Task: estimate the HSE06@PBE result for K$_{2}$TlSbBr$_{6}$ (Fm$\bar{3}$m, cubic).
Answer: calculated direct band gap 1.152 eV

Q: What does HSE06@PBE give for Y$_{3}$AlO$_{6}$ (R3, rhombohedral) (-0.8% biaxial strain in the (0001) plane)?
A: The calculated direct band gap is 6.670 eV.

Task: estimate the PBE0@PBE result for MgZn$_{5}$O$_{6}$ (Cm, monoclinic).
Answer: calculated direct band gap 3.531 eV

Q: What does HSE06 hybrid DFT give for KTlTe (Pnma)?
A: The calculated direct band gap is 1.425 eV.

Task: estimate the PBE+D3(BJ) result for GeSi$_{2}$O$_{6}$ (C222, orthorhombic) (+1.5% biaxial strain in the (001) plane).
Answer: calculated direct band gap 4.525 eV

Q: What does HSE06@PBE give for Li$_{2}$TaNbO$_{6}$ (R3, rhombohedral) (+2% biaxial strain in the (0001) plane, other dimensions held)?
A: The calculated direct band gap is 5.402 eV.

Task: estimate the GGA-PBEsol result for Sc$_{2}$BiAlO$_{6}$ (R3, rhombohedral) (+2% uniaxial strain along [0001], other dimensions held).
Answer: calculated direct band gap 2.646 eV

Q: What does GW (G0W0 from PBE) give for YScAl2N4 (P2/m) (-0.5% biaxial strain in the (001) plane)?
A: The calculated direct band gap is 1.497 eV.

Task: estimate the HSE06@PBE result for orthorhombic Ca2Si (Pnma) (-3% uniaxial strain along [010], other dimensions held).
Answer: calculated direct band gap 0.812 eV
In the lab, unstrained Ca2Si (Pnma) shows a band gap of 0.9 eV (298 K).

Task: estimate the GW (G0W0 from PBE) result for Al3GaN4 (Pm-3m).
Answer: calculated direct band gap 3.491 eV
Measurements on Al0.75Ga0.25N (alloy, wurtzite, P63mc) find a band gap of 5.25 eV (film, 300 K, deep-UV photoluminescence).

Task: estimate the GW (G0W0 from PBEsol) result for Mg2GeSiO6 (R3).
Answer: calculated direct band gap 6.983 eV

Task: estimate the HSE06@PBE result for In$_{2}$Au$_{2}$O$_{3}$S$_{3}$ (C2, monoclinic) (-1% biaxial strain in the (100) plane).
Answer: calculated direct band gap 1.679 eV